DFT results

hybrid DFT (HSE06) gives ordered Cd0.5Zn0.5Te (Pmn21) a theoretical Eg of 1.74 eV.

PET-OMat-S (machine-learned potential) predicts that AgAu5P (P4/mmm) (remark: without LO-TO splitting) has a maximum zone-center phonon frequency (no LO-TO splitting) of 177 cm^-1.

SevenNet-l3i5 (machine-learned potential) gives SrAgTeF (P4/nmm) a K0 of 44 GPa.

HSE06+D3 gives orthorhombic I a cell volume per atom of 45.8 A^3/atom. Experimentally, it has a volume of 41.15 Å³/atom (100 K, diffraction).